First-principles data

Calculations on SnSi2Ge3 [P3m1, #156] (ε_[1-100] = -1%, uniaxial) with DFT (PBEsol) yield an average transverse strain of 0.206 %.
Calculations on a 2D sheet of In8Te2Se5S (in-plane uniaxial ε = +3%, ⊥ shortest lattice translation, other dimensions kept constant) with HSE06@PBE yield a CBM depth below vacuum of 4.18 eV.
Experimentally, unstrained InGaO3 (β-Ga2O3 type, C2/m) has a band gap of 3.3 eV (approximate). Calculations on InGaO3 [R32, #155] ((0001)-plane biaxial strain: -2.4%) with GLLB-SC yield a computed energy band gap of 3.37 eV.
Experimentally, SbO2 (phase not stated) has a density of 6.695 g/cm³ (specific gravity). With DFT (PBEsol), we obtain for diantimony tetroxide [Fm-3m, #225] a crystallographic density Dx of 7.048 g/cm3, an average nearest-neighbor distance of 2.274 angstrom, a lattice constant a of 5.253 angstrom and a minimum distance from Sb to any other atom of 2.274 angstrom.
Calculations on In5GaSe5S [P3m1, #156] with PBE+D3 (remark: doubtful: the gap is so narrow that the bands may be inverted) yield an electron effective mass of 0.07 m_e.
With DFT (PBEsol), we obtain for Pb2HfSnO6 [I4/m, #87] a V/N of 13.5 Å³/atom.
Calculations on Ru2CoPtAl4 [Cmmm, #65] with DFT (r2SCAN) yield a magnetic moment per atom of 0.06 μB per atom.
In experiments on unstrained CsAuSe (Cmcm), the volume is 35.34 Å³/atom (diffraction). Calculations on CsAuSe [Cmcm, #63] (ε_[100] = +3.6%, uniaxial) with MACE-MPA-0 (machine-learned potential) yield a V/N of 40.2 Å³/atom.
With PBE+U, we obtain for Gd3FeSi3 [C2/m] a largest on-site spin moment of 7.040 μB.
Calculations on MnCoCl2Br2 [C2/m, #12] with DFT (PBE) (remark: not the ground state) yield a largest on-site spin moment of 4.316 μB.
With rev-vdW-DF2, we obtain for Pb4C3Ge [P3m1, #156] a formation energy per atom of 1.26 eV per atom.
With DFT (PBEsol), we obtain for BaAlSi [P-6m2, #187] ((0001)-plane biaxial strain: -1.5%) (remark: without LO-TO splitting) an ω_max(Γ) of 444 cm^-1.
With MACE-MPA-0 (machine-learned potential), we obtain for W5Ta [Cmmm, #65] a frequency of the lowest Γ-point optical mode (negative values denote imaginary frequencies) of 63.46 cm^-1.
Calculations on GaAlO3 [I4/mcm, #140] with DFT (PBEsol) yield a V/N of 9.4 Å³/atom.
Calculations on KMgSb [P4/nmm] with PET-OMat-S (machine-learned potential) (remark: without LO-TO splitting) yield an ω_max(Γ) of 257 cm^-1.
Calculations on aluminum antimonide [F-43m, #216] (ε_[110] = +1.6%, uniaxial) with PET-MAD-S 1.6 (machine-learned potential) yield a frequency of the lowest Γ-point optical mode (negative values denote imaginary frequencies) of 299.8 cm^-1.
With DFT (r2SCAN), we obtain for a 2D sheet of ZrPtS2Se2 (in-plane εxx = εyy = +3.2%) (remark: doubtful: the k-points may have missed a band edge, or a crossing of bands) an electron effective mass of 0.43 m_e.
With PET-OMAD-S (machine-learned potential), we obtain for Pb4SnTe5 [I4/mmm] a c44 of 8.57 GPa, a Poisson's ratio (Hill) of 0.287, a vL (polycrystal) of 2.934 km s⁻¹, a polycrystalline transverse sound velocity of 1.603 km s⁻¹ and a θD from the mean sound velocity of 166.0 K.
With DFT (PBE), we obtain for In3ScAl2N6 [P31m] (-1.6% uniaxial strain along [11-20]) a frequency of the lowest Γ-point optical mode (negative values denote imaginary frequencies) of 128.2 cm^-1.
Calculations on a 2D sheet of InAlO3 (same cell size and shape as GaAlO3) with DFT (PBE) (remark: without LO-TO splitting) yield an ω_max(Γ) of 661 cm^-1.
With SevenNet-l3i5 (machine-learned potential), we obtain for YScAl2O6 [I-42m] (remark: without LO-TO splitting) an ω_max(Γ) of 768 cm^-1.
With DFT (PBEsol), we obtain for TaNbC2 [P-6] (+2.4% biaxial strain in the (0001) plane, other dimensions held) an average nearest-neighbor distance of 2.176 angstrom, a shortest C nearest-neighbour distance of 2.151 angstrom and a longest C–X distance (X = first-shell neighbor) of 2.240 angstrom.
Calculations on CdGa4As4S [R3m, #160] with PET-OMat-S (machine-learned potential) yield a formation energy per atom of -0.39 eV per atom.
With Stillinger-Weber (force field), we obtain for Zn2STe [P-4m2] (-1.5% biaxial strain in the (110) plane) (remark: without LO-TO splitting) an ω_max(Γ) of 428 cm^-1.